FrAsS₂ [Cc] | r²SCAN | volume 37 Å³/atom
RbTlO₂ [R3̄m] | r²SCAN | volume 17 Å³/atom
fluorite-type SrBr₂ | r²SCAN | volume 34 Å³/atom [measured: SrBr2 (P4/n): volume 32.08 Å³/atom (diffraction)]
pseudowollastonite-type SrGeO₃ | r²SCAN | volume 16 Å³/atom [measured: volume 15.91 Å³/atom (293 K, diffraction)]